{"compound": "ordered Na0.5Li0.5NbO3", "space_group": "R3", "system": "at 3 GPa", "method": "GGA-PBEsol", "volume [Å³ per atom]": 11}
{"compound": "Ag", "space_group": "Fm-3m", "method": "GGA-PBE", "elastic constant C44 [GPa]": 41.63, "Poisson's ratio (Hill average)": 0.363, "longitudinal speed of sound in a polycrystal [km/s]": 3.570, "transverse speed of sound in a polycrystal [km/s]": 1.656, "elastic Debye temperature [K]": 212.5, "observed": "C44 = 46.1 GPa, Poisson's ratio = 0.354 (from Voigt-averaged single-crystal constants), longitudinal speed of sound = 3650 m/s (298 K), transverse speed of sound = 1.61 km/s (polycrystal, 295 K), Debye temperature = 226 K (from elastic constants, T to 0 K)"}
{"compound": "LuFeAl2O6", "space_group": "R32", "method": "GGA-PBE", "remark": "not the ground state", "formation energy [eV per atom]": -2.6}
{"compound": "Ge2Bi2Te5", "space_group": "Cm", "system": "+2% biaxial strain in the (100) plane", "method": "GGA-PBE", "computed band gap [eV]": 0.3}
{"compound": "copper scandium oxide (CuScO2)", "space_group": "P4/mmm", "system": "at 12 GPa", "method": "GGA-PBE", "volume [Å³ per atom]": 10, "observed": "CuScO2 (P63/mmc) at ambient pressure: volume = 12.77 Å³/atom (50 K, diffraction)"}
{"compound": "W2MoReS8", "space_group": "Pmm2", "system": "-0.75% uniaxial strain along [100]", "method": "GFN1-xTB (tight binding)", "remark": "doubtful: it relaxed to a cell whose proportions differ from the given one's by over 8%", "computed band gap [eV]": 0.0}
{"compound": "NbCoPb", "space_group": "F-43m", "system": "+4.5% biaxial strain in the (110) plane, other dimensions held", "method": "GGA-PBEsol", "lowest optical phonon at the zone centre (negative if imaginary) [cm⁻¹]": 143.6}
{"compound": "EuRhIn", "space_group": "Pnma", "method": "PBE+U", "magnetic moment [μB per atom]": 2.4, "observed": "saturation moment per atom = 2.233 μB (4 K, magnetisation at 5.5 T)"}
{"compound": "MgCuO2", "space_group": "Cmme", "method": "r²SCAN", "density [g/cm³]": 5.339, "mean distance to the nearest neighbour [Å]": 2.014, "lattice constant a [Å]": 6.006, "lattice constant b [Å]": 8.242, "lattice constant c [Å]": 3.012, "shortest distance from Cu to another atom [Å]": 1.959}
{"compound": "CoNiCuAl3", "space_group": "Amm2", "method": "r²SCAN", "lattice constant a [Å]": 2.846, "lattice constant b [Å]": 4.083, "lattice constant c [Å]": 12.31, "density [g/cm³]": 6.087, "mean distance to the nearest neighbour [Å]": 2.464, "shortest distance from Ni to its first shell of neighbours [Å]": 2.456}
{"compound": "NaLiPdH4", "space_group": "I-4m2", "method": "PET-OMAD-S (machine-learned potential)", "shear modulus (Hill average) [GPa]": 11.14, "Young's modulus (Hill average) [GPa]": 29.36, "elastic constant C11 [GPa]": 54.91, "elastic constant C12 [GPa]": 19.62, "elastic constant C13 [GPa]": 10.60, "elastic constant C33 [GPa]": 51.11}
{"compound": "Nb3MoS8", "space_group": "R3m", "method": "GFN1-xTB (tight binding)", "volume [Å³ per atom]": 16}
{"compound": "GaAl5P5Sb", "space_group": "Cm", "method": "GGA-PBE", "volume [Å³ per atom]": 22}
{"compound": "TiTe2", "system": "sheet", "method": "PBE+SOC", "work function [eV]": 4.9}
{"compound": "Mg2ZnO3", "space_group": "P3m1", "system": "P3m1 order with 17% unlike pairs", "method": "HSE06@PBE", "computed smallest direct gap [eV]": 3.691}
{"compound": "gamma-titanium aluminide", "space_group": "P4/mmm", "system": "+2% uniaxial strain along [100], other dimensions held", "method": "GGA-PBE", "computed band gap [eV]": 0.0, "observed": "unstrained TiAl (phase not stated): band gap = 0 eV (metallic, no gap)"}
{"compound": "NbMoCr2Al2C2", "space_group": "P3m1", "method": "rSCAN", "density of states within about 0.2 eV of the Fermi level [states/eV per atom]": 0.534}
{"compound": "NiRu2Zn", "space_group": "P4/mmm", "method": "MACE-MPA-0 (machine-learned potential)", "volume [Å³ per atom]": 13}
{"compound": "beryllium carbide (Be2C)", "space_group": "Fm-3m", "system": "+1.5% uniaxial strain along [110]", "method": "PW91", "computed band gap [eV]": 1.1}
{"compound": "Cd3HgS4", "space_group": "P-43m", "system": "on the lattice of Cd3HgSe4", "method": "Stillinger-Weber (force field)", "shear modulus (Hill average) [GPa]": 32.43, "Young's modulus (Hill average) [GPa]": 78.48, "elastic constant C11 [GPa]": 80.41, "elastic constant C12 [GPa]": 27.47, "elastic constant C44 [GPa]": 37.14, "Poisson's ratio (Hill average)": 0.210}
{"compound": "ordered Zr0.5Ti0.5O2", "space_group": "Pnc2", "method": "GGA-PBEsol", "volume [Å³ per atom]": 11}
{"compound": "MnVC2", "space_group": "Amm2", "method": "r²SCAN", "remark": "doubtful", "computed band gap [eV]": 0.0}
{"compound": "HfSSe", "space_group": "P3m1", "method": "GW (G₀W₀@LDA)", "computed band gap [eV]": 1.1}
{"compound": "Ga2B2N3As", "space_group": "Pmm2", "method": "rev-vdW-DF2", "lattice constant a [Å]": 3.083, "lattice constant b [Å]": 6.769, "lattice constant c [Å]": 5.407, "density [g/cm³]": 4.091, "mean distance to the nearest neighbour [Å]": 1.719, "shortest distance from N to its first shell of neighbours [Å]": 1.481}
{"compound": "Mn2AgAl", "space_group": "P4/mmm", "system": "spins alternating (100) planes", "method": "DFT-LDA", "density of states within about 0.4 eV of the Fermi level [states/eV per atom]": 0.870, "largest spin moment on one atom [μB]": 2.459, "energy relative to the ferromagnetic start [meV per Mn atom]": 29.19}
{"compound": "Ac3Ge", "space_group": "P6_3/mmc", "method": "AM05", "remark": "doubtful", "density of states within about 0.2 eV of the Fermi level [states/eV per atom]": 1.101}
{"compound": "RuCoNi2Al5", "space_group": "Pmm2", "method": "GGA-PBEsol", "lattice constant a [Å]": 4.046, "lattice constant b [Å]": 4.141, "lattice constant c [Å]": 7.929, "density [g/cm³]": 5.153, "mean distance to the nearest neighbour [Å]": 2.398, "shortest distance from Ru to its first shell of neighbours [Å]": 2.410}
{"compound": "aphthitalite (K1.5Na0.5SO4)", "system": "at 7.5 GPa", "method": "PBE0@PBE", "computed smallest direct gap [eV]": 9.212}
{"compound": "BaHfNi4Al6", "space_group": "P6/mmm", "method": "GGA-PBEsol", "formation energy [eV per atom]": -0.4}
{"compound": "LaLuAl2O6", "space_group": "Imm2", "method": "GGA-PBEsol", "volume [Å³ per atom]": 10}
{"compound": "LiCa3MgB3N6", "space_group": "R-3m", "method": "HSE", "computed band gap [eV]": 3.2}
{"compound": "spinel ZnNi2O4", "system": "+2% biaxial strain in the (111) plane", "method": "vdW-DF2", "computed band gap [eV]": 0.0}